Computed values

With HSE06 hybrid DFT, we obtain for Ca$_2$Ge$_7$O$_{16}$ (space group #117) a cell volume per atom of 12.1 Å^3/atom. Measurements on Ca2Ge7O16 (P-4b2) find a volume of 11.92 Å³/atom (295 K, diffraction). With optB86b-vdW, we obtain for AuInBiAs (space group #164) a cell volume per atom of 34.1 Å^3/atom. With r2SCAN meta-GGA, we obtain for MgScGaS$_4$ (space group #62) (non-spin-polarized) a cell volume per atom of 20.8 Å^3/atom. Calculations on indium monosulfide (InS) (space group #61) with r²SCAN+rVV10 yield a cell volume per atom of 24.2 Å^3/atom. As measured, InS (Pnnm) has a volume of 23.29 Å³/atom (diffraction). Calculations on Mn$_4$Co$_8$ZnGaSn$_2$ (space group #123) with r2SCAN meta-GGA yield a cell volume per atom of 12.4 Å^3/atom. With r2SCAN meta-GGA, we obtain for MgBe$_5$N$_4$ (space group #160) a cell volume per atom of 7.2 Å^3/atom. With r2SCAN meta-GGA, we obtain for AlAsO4 (space group I-4) a cell volume per atom of 16.3 Å^3/atom. In the lab, AlAsO4 (P3121) shows a volume of 13.68 Å³/atom (diffraction). Calculations on Li3UO3N (space group P63/mmc) with r2SCAN meta-GGA yield a cell volume per atom of 11.6 Å^3/atom. Calculations on Sc$_3$SiCl$_3$ (space group #214) with r2SCAN meta-GGA yield a cell volume per atom of 21.3 Å^3/atom. Calculations on Pt$_2$AlO$_2$ (space group #164) with r2SCAN meta-GGA yield a cell volume per atom of 11.5 Å^3/atom. With HSE06 hybrid DFT, we obtain for Cu$_2$AgSnP$_7$ (space group #11) a cell volume per atom of 18.6 Å^3/atom. With r²SCAN+rVV10, we obtain for SmHgW2O8 (space group P-1) a cell volume per atom of 15.5 Å^3/atom. Calculations on beryllium imide (BeNH) (space group #129) with vdW-DF-cx yield a cell volume per atom of 7.2 Å^3/atom. With r²SCAN+rVV10, we obtain for Ta$_9$As (space group #63) a cell volume per atom of 17.7 Å^3/atom. With r2SCAN meta-GGA, we obtain for AgIn$_2$AsS$_2$ (space group #115) a cell volume per atom of 25.9 Å^3/atom. Calculations on alpha-tantalum hemicarbide (space group #164) with r2SCAN meta-GGA yield a cell volume per atom of 13.8 Å^3/atom. Experiment gives it a volume of 13.77 Å³/atom (293 K, diffraction).